Computed values

We ran RPBE on NbNi5Ga4 in P63/mmc (compare: mixture) and found that its volume calculated with the RPBE functional is 13.32 Å3/atom and its ΔE_f (RPBE) is -0.341 eV per atom. We ran r2SCAN on MgMo3SeS3 in P-1 and found that its magnetic moment per atom is 0.0 μB per atom. When NiScAs in F-43m is calculated with PBEsol, the ΔE_f is -1.0 eV per atom. We ran r2SCAN on MgLa2BaO5 in I4/mcm and found that its ΔE_f is -3.3 eV per atom. We ran DD-r2SCANH with spin-orbit coupling on GeCN2 in P2/c and found that its DD-r²SCANH direct–fundamental gap difference E_g,dir − E_g is 0.37 eV. We ran DD-RSH-CAM with spin-orbit coupling on TaMg2N3 in C2/m and found that its theoretical excess of the smallest direct bandgap over the fundamental bandgap at the DD-RSH-CAM level is 0.43 eV. When MoTiBi2O8 in C2 is calculated with HSE06, the theoretical minimum direct band gap is 2.83 eV, the theoretical energy gap including spin-orbit interaction is 2.63 eV, the crystal density is 7.30 g/cm^3 and the signed distance to the hull of all other phases (positive above) is 53 meV per atom. When KNbMoO6 in P1 is calculated with r2SCAN with independent particles and HSE06's gap, at long wavelengths, the zero-frequency birefringence at the independent-particle level is 0.137 and the static refractive index in the independent-particle approximation is 2.22. In the lab, AgNbO3 (Pbcm) shows a volume of 12.15 Å³/atom (292 K, diffraction). When AgNbO3 (silver niobate) in Ima2 is calculated with r2SCAN, the volume is 12 Å3/atom. We ran derived from HSE06 and from r2SCAN's bands fitted to HSE06's (with spin-orbit coupling) on Cu3NbPdTe4 in P-43m (temperature: 300, bands: hse06, carriers: electrons, doping: 19) and found that its theoretical energy gap including spin-orbit interaction is 1.33 eV. When Al4NiLa in Cmcm (compare: mixture) is calculated with LDA, the LDA equilibrium volume is 17.58 Å3/atom and the formation energy in the local density approximation is -0.557 eV per atom. When CsLi3Bi2 in P63/mmc is calculated with BEEF-vdW, the crystal density is 4.93 g/cm^3 and the DOS at the Fermi level is 0.33 per eV per atom. When ZnCs2GeCl6 in R3m is calculated with r2SCAN+rVV10 (remark: without LO-TO splitting), the highest phonon wavenumber at q = 0 (without LO–TO splitting) is 362 1/cm. When CuGeSiP3 in Cc is calculated with r2SCAN+rVV10, the ΔE_f is -0.2 eV per atom. When YRh2B6 in Immm is calculated with r2SCAN, the volume is 10 Å3/atom. We ran HSE06 on Cs3Sn2Br9 in P-3m1 and found that its theoretical band gap is 0.9 eV. We ran r2SCAN on NaLaCu2P2 in P-3m1 and found that its intraband plasma energy at the r2SCAN level is 1.85 eV, its line resistivity at 8 nm linewidth and 300 K (square cross-section, r2SCAN) is 87.9 μΩ·cm, its phonon-limited resistivity at 77 K from the Ziman formula (r2SCAN) is 5.92 μΩ·cm, its temperature coefficient of resistivity (TCR) due to electron-phonon scattering at room temperature is 0.374 % per K, its τ_Drude (300 K, r2SCAN) is 33.5 fs and its r2SCAN electrical resistivity anisotropy ratio (max/min) is 2.63. We ran HSE06 on SnMgP2 in P-4m2 and found that its theoretical band gap is 1.4 eV. When PbIn4AgNa in P4/mmm is calculated with r2SCAN, the volume is 26 Å3/atom. When Bi3Ni3Ti2K in Imm2 is calculated with r2SCAN, the volume is 20 Å3/atom. When BeBC3N3 in R3m is calculated with HSE06, the theoretical minimum direct band gap is 3.39 eV. We ran r2SCAN on BiKSe2 in R-3m (remark: without LO-TO splitting) and found that its highest phonon wavenumber at q = 0 (without LO–TO splitting) is 158 1/cm. When BiLiO2 in Pccm is calculated with r2SCAN, the magnetic moment per atom is 0.0 μB per atom. When MoAsTe in R-3m is calculated with r2SCAN+D4, the ΔE_f is -0.3 eV per atom.